Simulation summary

compound & symmetry & experimental value & method & V/N [Å³ per atom] \\
\hline
Mn1 Te2 Tl2 & Ibam, #72 & - & r²SCAN+rVV10 & 33.2 \\
ordered EuCd$_{0.5}$Zn$_{0.5}$ & P4/mmm, #123 & - & r²SCAN & 27.7 \\
Mg8 Ni1 Sn2 & Immm, #71 & - & r²SCAN & 21.1 \\
Cu1 O5 Ti1 Zr1 & P2$_1$2$_1$2$_1$, #19 & volume = 11.01 Å³/atom (295 K, diffraction) & r²SCAN+U & 11.1 \\
Ba2Ni2CuN2 & Cmce & - & r²SCAN & 19.7 \\
Ba2 Ge4 Mg3 & C2/m, #12 & - & r²SCAN & 25.4 \\
In2CrWO8 & Cmmm & - & r²SCAN+U & 11.7 \\
Au1 Bi8 Ir3 & R$\bar{3}$, #148 & - & r²SCAN+rVV10 & 25.3 \\
C18H12Dy2O14 & P-1 & volume = 11.00 Å³/atom (293 K, diffraction) & r²SCAN+rVV10 & 10.6 \\
ordered W$_{0.25}$Mo$_{0.75}$ & P2/m, #10 & - & r²SCAN & 15.7 \\
Cu2 Ga2 Pt2 Zn1 & C2/m, #12 & - & r²SCAN & 13.8 \\
ordered RbBa$_{0.5}$Ca$_{0.5}$Cl$_3$ & P2$_1$/c, #14 & - & r²SCAN+rVV10 & 32.7 \\